According to HSE, IrSr3C3P2N [Pm] has an effective mass of electrons of 1.83 m_0.
According to r²SCAN, LuB12 [Fm-3m] has a D(E) averaged from about 0.4 eV below to about 0.4 eV above EF of 0.071 states/eV per atom.
At the LDA+SOC level, CrLiCs2H6 [P-3m1] (↑↓↑↓ spin stacking of (0001) planes) (remark: doubtful: it includes the strain energy of another functional's geometry) shows an E − E(FM start) of 1.07 meV per Cr atom.
According to GGA-PBEsol, NiCo6Ge2Si2 [P3m1] has an average volume per atom of 11.3 Å3/atom.
According to LAK, Mg6TiO8 [Fm-3m] (-1% uniaxial strain along [001]) (remark: doubtful) has an effective mass of electrons of 3.18 m_0.
At the r²SCAN level, FeNi3 [P63/mmc] shows an average volume per atom of 10.8 Å3/atom. As measured, FeNi3 (Pm-3m) has a volume of 11.14 Å³/atom (diffraction).
According to SevenNet-0 (machine-learned potential), Lu2YLa3O9 [P3m1] (-1% isotropic strain within the (10-10) plane) has an average volume per atom of 14.8 Å3/atom.
According to r²SCAN, Al6In2Sb5As3 [P3m1] (-1% isotropic strain within the (0001) plane) has an out-of-plane strain ε⊥ for the (0001) orientation of 0.455 %.
According to MACE-MPA-0 (machine-learned potential), SnPbLi2O4 [P-6m2] (remark: without LO-TO splitting) has an ω_max(Γ) of 574 cm⁻¹.
At the BLYP level, cubic ZrBaO3 [Pm-3m] (initial structure: P4/mbm) shows a relative energy E_rel (reference: I4/mcm structure) of 0.070 meV per atom.
According to GGA-PBEsol, Nb4B2PtSe [P-6m2] has a formation energy per atom of -0.62 eV atom⁻¹.
According to TASK, InS [Pnnm] (uniaxial strain ∥ [001]: +1%) has a directional harmonic mean hole mass ⟨1/mh*⟩⁻¹ of 0.799 m_0.
According to r2SCAN+rVV10, NiSb2Se6 [C2/m] has a formation energy per atom of -0.11 eV atom⁻¹.
At the GGA-PBEsol level, CdCa3 [Cmcm] (lattice fixed to that of Ca3Zn) shows a D(E) averaged from about 0.2 eV below to about 0.2 eV above EF of 1.155 states/eV per atom.
At the GGA-PBEsol level, ZnCa4Te5 [R-3m] shows a directional harmonic mean hole mass ⟨1/mh*⟩⁻¹ of 0.310 m_0.
At the SevenNet-0 (machine-learned potential) level, OsLiAs2O6 [R3] shows a single-crystal elastic constant C11 of 77.97 GPa, a single-crystal elastic constant C12 of 39.67 GPa, a single-crystal elastic constant C13 of 9.68 GPa, a single-crystal elastic constant C33 of 56.90 GPa and a single-crystal elastic constant C44 of -2.78 GPa.
At the r²SCAN level, CeAs5 [P21/m] (at p = 3 GPa) shows a magnetic moment of 0.12 μ_B/atom.
At the r²SCAN level, B7N4P3 [I-4m2] (uniaxial strain ∥ [100]: +2%) shows a calculated smallest direct gap of 0.944 eV.
According to HSE, HfZrSi4C6 [Cm] (+2% biaxial strain in the (001) plane, other dimensions held) has an average nearest-neighbor distance ⟨dNN⟩ of 1.952 Å, a smallest first-neighbour distance of hafnium of 2.132 Å and a longest Hf–neighbour distance in the first coordination sphere of 2.224 Å.
At the PBE0 level, Bi2GdO4Cl [P4/mmm] shows an average volume per atom of 17.0 Å3/atom. As measured, it has a volume of 16.75 Å³/atom (diffraction).
At the r2SCAN+SOC level, Li3CuI4 [Amm2] shows a directional harmonic mean hole mass ⟨1/mh*⟩⁻¹ of 1.023 m_0.
At the RPA@r2SCAN level, MgGeTeO6 [P312] shows a formation energy per atom of -1.86 eV atom⁻¹.
At the GGA-PBEsol level, AuScHg [P-62m] shows a calculated Eg of 0.00 eV.
According to PET-MAD-S 1.6 (machine-learned potential), HgCuAgGeS4 [I-4] (uniaxial strain ∥ [100]: -1%) has an average volume per atom of 21.4 Å3/atom.